First-principles data

Task: estimate the PBEsol0 result for rhombohedral Sc$_{4}$C$_{3}$ (R-3m).
Answer: theoretical widest band gap in the vicinity of the Fermi level 1.521 eV and theoretical ε(lowest unoccupied) − ε(highest occupied) 1.521 eV

Q: What does DFT-PBEsol give for Cl$_\text{S}$ (next to 1 Cd and 3 Mg) in trigonal Cd$_{2}$MgS$_{3}$ (P3m1) (substituted fraction x = 1/12)?
A: The theoretical widest band gap in the vicinity of the Fermi level is 1.300 eV and the theoretical ε(lowest unoccupied) − ε(highest occupied) is 0.000 eV.

Q: What does HSE06@PBE give for Mg substituting for Zn in Zn2GaAl3O8 (R-3m) (1 in 4)?
A: The theoretical widest band gap in the vicinity of the Fermi level is 5.367 eV and the theoretical ε(lowest unoccupied) − ε(highest occupied) is 5.367 eV.

Task: estimate the DFT-r2SCAN result for F$_\text{O}$ in rutile HfO$_{2}$ (25% F-doped).
Answer: theoretical widest band gap in the vicinity of the Fermi level 3.658 eV and theoretical ε(lowest unoccupied) − ε(highest occupied) 0.000 eV
Experiment gives undoped HfO2 (phase not stated) a band gap of 5.78 eV.

Task: estimate the PBE0@PBE result for zinc-blende CdTe (F-43m).
Answer: theoretical widest band gap in the vicinity of the Fermi level 1.939 eV and theoretical ε(lowest unoccupied) − ε(highest occupied) 1.939 eV
As measured, it has a band gap of 1.45 eV (bulk).

Q: What does DFT-PBE give for a sheet of Sc2Se2Te?
A: The theoretical widest band gap in the vicinity of the Fermi level is 0.557 eV and the theoretical ε(lowest unoccupied) − ε(highest occupied) is 0.557 eV.

Task: estimate the PW91 result for a sheet of YInSSe2.
Answer: theoretical widest band gap in the vicinity of the Fermi level 1.645 eV and theoretical ε(lowest unoccupied) − ε(highest occupied) 1.645 eV

Task: estimate the B3LYP result for a neutral Ge vacancy (site 1 of 2) in GeSi2N4 (Pm) (28-atom cell).
Answer: theoretical widest band gap in the vicinity of the Fermi level 2.819 eV, theoretical ε(lowest unoccupied) − ε(highest occupied) 0.551 eV, total magnetic moment per cell 4 μ_B and largest atomic spin magnetic moment 0.794 μ_B

Q: What does DFT-HSE06 give for Ge$_\text{Si}^{×}$ in zinc-blende SiGe (32-site supercell)?
A: The theoretical widest band gap in the vicinity of the Fermi level is 1.102 eV and the theoretical ε(lowest unoccupied) − ε(highest occupied) is 1.102 eV.
When Si0.5Ge0.5 (alloy, amorphous) is measured, the optical gap is 1.45 eV (film, hydrogenated a-Si,Ge:H, about 50 at.% Ge, glow discharge, Tauc plot).

Q: What does PBE+D3 give for a neutral F vacancy in rutile MgF2 (P42/mnm) (24-atom cell)?
A: The theoretical widest band gap in the vicinity of the Fermi level is 4.754 eV and the theoretical ε(lowest unoccupied) − ε(highest occupied) is 0.647 eV.
In the lab, undoped MgF2 (P42/mnm) shows a band gap of 12.4 eV (reflectance).

Q: What does HSE06@PBE give for InGa3Se3S (P3m1)?
A: The theoretical widest band gap in the vicinity of the Fermi level is 1.470 eV and the theoretical ε(lowest unoccupied) − ε(highest occupied) is 1.470 eV.

Task: estimate the DFT-PBE result for orthorhombic SnSi$_{5}$Ge$_{6}$ (Pmm2).
Answer: theoretical widest band gap in the vicinity of the Fermi level 0.259 eV and theoretical ε(lowest unoccupied) − ε(highest occupied) 0.259 eV